Computed values

| Compound | Space group | System | Theory | Remark | Result | measured |
|---|---|---|---|---|---|---|
| gas-phase dissociative electron attachment e⁻ + SiH2(iPr) → SiH2 + iPr⁻ | - | - | B2GP-PLYP-D3(BJ)//ωB97X-D3(BJ) | not checked against measurements | thermochemical threshold at 0 K 2.81 eV | - |
| silicon (Si) | - | Be at an interstitial site (Beᵢ), +2 charge state, Td symmetry | PBEsol at r2SCAN's lattice | - | mean Be–Si distance over 4 neighbors of the defect Be atom in a 64-site cell with one k-point 2.410 Å | - |
| Mo(NMe2)4 adsorbed on Si0.5Ge0.5(100)-(2×1), with one H on each dimer atom | - | coverage 0.82 per nm², intact | r2SCAN+rVV10 | the gap nearly closes, so it's sensitive to the cell and method; one random arrangement of the alloy | nearest nonbonded approach of adsorbate H to surface Ge 2.95 Å | - |
| cubic Ru₂Mg₃ | P4₁32, no. 213 | - | r2SCAN | - | cell length a 6.911 Å | a = 6.935 Å (293 K, diffraction) |
| Hf₀.₅Zr₀.₅O₂:La (Pca2₁, 6.25% cation-site substitution, 1.56% of O sites vacant for charge balance) | - | Hf₁₅Zr₁₅La₂O₆₃ SQS (one configuration), (111) film, in-plane strain -3% biaxial, single domain, long axis labelled 1, polarization axis labelled 3 with its sense taken from the fluorite parent | r2SCAN | not checked against measurements | piezoelectric coefficient e33 -1.79 C/m2; piezoelectric coefficient e31 -1.01 C/m2; piezoelectric coefficient e32 -1.95 C/m2; piezoelectric coefficient e15 0.00 C/m2; piezoelectric coefficient e24 0.83 C/m2 | - |
| α-quartz silica | P3₂21, no. 154 | Mg atom occupying a Si lattice site (MgSi), most stable geometry for each charge state | DD-r2SCAN | not checked against measurements | charge-state -1 relaxation volume, Fermi level pinned to the valence band edge 16.8 Å3; relaxation volume for q = -1, EF at the CBM -3.8 Å3 | - |
| splitting of a free MoCl₄ molecule into neutral MoCl₃ and Cl fragments | - | - | ωB97M-V//ωB97X-D3(BJ) | not checked against measurements | BDE(0 K) 3.30 eV | - |
| amorphous InGaO_x (In/Ga = 1/1) | - | O atom (neighbours Ga at 1.86 Å (which has 4 O), Ga at 1.90 Å (4 O), Ga at 1.92 Å (4 O); 2.61 Å from the defect) at an O vacancy (charge 0; the missing O was bonded to 2 In and 1 Ga; nearest metals In at 1.6 Å, In at 1.8 Å, Ga at 2.2 Å, Ga at 3.6 Å and Ga at 3.7 Å), broadened by 1 eV, energy scale aligned to the experimental peak of ZnO | r2SCAN with half a core hole | such values missed their lab check; a learned potential made the glass | O K-edge absorption threshold (taken at a cross-section of 0.25 Mb) 533.45 eV; center of gravity of the O K-edge absorption from 528 to 548 eV 538.99 eV; O K-edge NEXAFS peak position (1st of 2) 537.5 eV; O K-edge photoabsorption peak location (no. 2 of 2) 543.1 eV | - |
| SrSnP | P4/nmm | r2SCAN structure | LAK | without dispersion, so weakly bound layers or chains may lie too far apart | ρλ along the a axis at constant λ 19.8 ×10⁻¹⁶ Ω m²; ρ₀λ product along c (constant mean free path approximation) 92.0 ×10⁻¹⁶ Ω m²; resistivity-mean free path product ρλ in the constant-λ approximation (from the orientationally averaged conductivity) 26.8 ×10⁻¹⁶ Ω m² | - |
| gas-phase dissociative electron attachment e⁻ + CH2tBu → tBu + CH2⁻ | - | parent molecule: neopentyl radical | r2SCAN-D4//ωB97X-D3(BJ) | not checked against measurements | thermochemical threshold at 0 K 3.18 eV | - |
| non-crystalline In–Ga–Zn oxide with [In]:[Ga]:[Zn] = 4:2:3 | - | O atom (bonded to 4 In; 3.86 Å from the defect) at interstitial H (charge -1; as a hydroxyl; nearest metals Zn at 2.5 Å, In at 2.5 Å, In at 2.5 Å, In at 2.7 Å and Zn at 2.9 Å) | HSE06 on r2SCAN geometries | such values missed their lab check; a learned potential made the glass; it may ionize in a larger cell; metals trap two of the electrons, and in HSE06 such forms are almost never as stable as charge +1 | C_Q (e²qQ/h) of ¹⁷O -2.97 MHz | - |
| Y-doped 180° (010) domain wall (Y on the Hf site) in the polar orthorhombic Pca2_1 phase of HfO₂ | - | unflipped tetragonal distortion, zero polar-layer shift across the wall, q = -1, defect at x = 0, y = 0, z = 0 of the nonpolar parent cell, areal density 1/(53 Å²) on the wall, wall migration with oxygen remaining in the same tetrahedral hole | PBEsol on r2SCAN+rVV10 geometries | not checked against measurements | domain-wall propagation barrier in the absence of the defect, at equal wall area 0.234 eV | - |